First-principles data

Compound; Space group; System; Theory; Remark; Result; measured
La12CoAuIn4; P-62m; -; optPBE-vdW; -; formation enthalpy -0.4 eV per atom; -
Ba2YNbO6; Fm-3m; +2.4% biaxial strain in the (001) plane; r²SCAN; without LO-TO splitting; highest optical phonon frequency at Γ 783 1/cm; unstrained Ba2YNbO6 (Fm-3m): highest zone-centre phonon 806 cm⁻¹ (powder, Raman)